DFT (PBEsol) gives SrS3 (strontium trisulfide) (space group P-42_1m) a volume of 21.3 Å³ per atom.

HSE06+D3(BJ) gives ScPS4 (space group P-1) a volume of 20.7 Å³ per atom.

HSE06 hybrid DFT gives Zr2Co (space group I4/mcm) a volume of 18.3 Å³ per atom. Measurements on Zr2Co (I4/mcm) find a volume of 18.62 Å³/atom (diffraction).

DFT (PBEsol) gives vacancy-ordered double perovskite cesium hexachloroplatinate (at a pressure of 2 GPa) a volume of 26.1 Å³ per atom. As measured, Cs2PtCl6 (Fm-3m) at ambient pressure has a volume of 29.35 Å³/atom (diffraction).